At the GGA-PBE level, AlVO<sub>4</sub>(100) surface (I-4m2, #119) (7.4 Å thick film) shows a theoretical smallest valence-to-conduction band gap at the same k-point of 1.432 eV.
According to GGA-PBEsol, GaNbC<sub>2</sub>(10-10) surface (P6<sub>3</sub>mc, #186) (8.9 Å thick film) has a theoretical smallest valence-to-conduction band gap at the same k-point of 0.173 eV.
In experiments on bulk CdS (P63mc), the band gap is 2.4 eV (bulk). According to GGA-PBE, wurtzite CdS(11-20) surface (6.3 Å thick film) has a theoretical smallest valence-to-conduction band gap at the same k-point of 1.994 eV.
At the HSE06@PBE level, ordered Ga<sub>0.4</sub>Al<sub>0.6</sub>P(010) surface (Cm, #8) (7.7 Å thick film) shows a theoretical smallest valence-to-conduction band gap at the same k-point of 2.341 eV.
At the r2SCAN meta-GGA level, TaVO<sub>5</sub>(010) surface (P2<sub>1</sub>/m, #11) (5.6 Å thick film) shows a theoretical smallest valence-to-conduction band gap at the same k-point of 2.526 eV.
According to DFT-LDA, ordered MgSe<sub>0.75</sub>Te<sub>0.25</sub>(010) surface (Cm, #8) (10.7 Å thick film) has a theoretical smallest valence-to-conduction band gap at the same k-point of 2.441 eV.
At the HSE06@PBE level, ordered WSe<sub>1.5</sub>Te<sub>0.5</sub> (Pmn2<sub>1</sub>, #31) shows a theoretical smallest valence-to-conduction band gap at the same k-point of 1.453 eV.
As measured, bulk SiC (cubic, F-43m) has a smallest direct gap of 6.0 eV (300 K). According to GGA-PBEsol, zinc-blende SiC(110) surface (10.8 Å layer with hydrogen surface passivation) has a theoretical smallest valence-to-conduction band gap at the same k-point of 1.780 eV.
In experiments on bulk SnS2 (P-3m1), the smallest direct gap is 2.88 eV (optical measurement). At the HSE06@PBE level, an isolated sheet of 4H-SnS<sub>2</sub> (P6<sub>3</sub>mc, #186) (2L) shows a theoretical smallest valence-to-conduction band gap at the same k-point of 2.475 eV.
When CdIn2Se4 (α, P-42m) is measured, the smallest direct gap is 1.73 eV (absorption edge). At the GGA-PBEsol level, CdIn<sub>2</sub>Se<sub>4</sub> (I-42m, #121) shows a theoretical smallest valence-to-conduction band gap at the same k-point of 0.662 eV.
According to HSE06@PBE, NaLiAl<sub>2</sub>Se<sub>4</sub>(110) surface (C222<sub>1</sub>, #20) (13.2 Å thick film) has a theoretical smallest valence-to-conduction band gap at the same k-point of 3.442 eV.
Experimentally, bulk C (diamond, Fd-3m) has a smallest direct gap of 7.3 eV. At the HSE06@PBE level, the (0001) surface of lonsdaleite (C) (P6<sub>3</sub>/mmc, #194) (10.4 Å layer with hydrogen surface passivation) shows a theoretical smallest valence-to-conduction band gap at the same k-point of 3.096 eV.